DFT results

With r2SCAN, we obtain for tetragonal LuZnGa5 (space group P4/mmm) a mean atomic volume of 18.3 Å³/atom.
With PBEsol, we obtain for rhombohedral NaRuF6 (space group R-3) ((0001) plane strained biaxially by -0.5%) (remark: doubtful: it relaxed to a cell whose proportions differ from the given one's by over 8%) a maximum local spin moment of 1.723 Bohr magnetons, an E(ε) − E(0) of 0.019 meV/atom and a mean biaxial stress (tension positive) of -0.023 GPa.
Calculations on Cu3Au-type PtCu3 ((001) plane strained biaxially by +2.4%) with PBEsol yield a lowest Γ-point phonon frequency excluding acoustic modes (imaginary reported as negative) of 129.1 cm⁻¹.
Calculations on trigonal Cd6S5Se (space group P-3m1) with HSE06 yield a calculated direct band gap of 1.029 eV.
With PBEsol, we obtain for hexagonal YTlSe2 (space group P6_3/mmc) ((0001) plane strained biaxially by -1%) a calculated band gap of 1.03 eV.
With B3LYP+SOC, we obtain for orthorhombic ordered In0.25Ga0.75As0.5Sb0.5 (space group Amm2) (P = 4 GPa) (remark: doubtful: the run may have ended in a false, metastable or unconverged electronic or spin state) a calculated band gap of 0.53 eV.
Calculations on δ-Pd2Al3 (space group P-3m1) (at 3 GPa) with r2SCAN yield a volumetric change of -2.007 %.
With r2SCAN, we obtain for tetragonal Ti2ZnSb3 (space group P-4m2) a room-temperature resistivity of 49.5 micro-ohm cm.
Calculations on tetragonal Ga7NP6 (space group I-4m2) with GW (G₀W₀@PBEsol) yield a calculated direct band gap of 1.506 eV.
Calculations on LiTaSe2 (space group P-6m2) with PBEsol (remark: doubtful: the cell is unstable against strain in DFT) yield a c11 of 164.9 GPa, a c12 of 36.38 GPa, a c13 of 34.59 GPa, a c33 of 130.3 GPa and a c44 of -3.94 GPa.
Calculations on Sc4AsSe3 (space group Cmmm) with PET-OMat-S (machine-learned potential) yield a bulk modulus B of 77 GPa.
Calculations on rock-salt ZrN (space group Fm-3m) ((110) plane strained biaxially by +0.8%) with r²SCAN+SOC yield a density of states within about 0.2 eV of the Fermi energy of 0.325 states/eV per atom, an average band velocity magnitude at E_F of 10.27 10⁵ m/s, an intraband plasma frequency ω_p (isotropic average) of 8.775 eV and an orientation-averaged ρλ product of 6.819 10⁻¹⁶ Ω m². Measurements on ZrN (Fm-3m) find a plasma energy of 8.08 eV (film, Drude-Lorentz fit to a published dielectric function).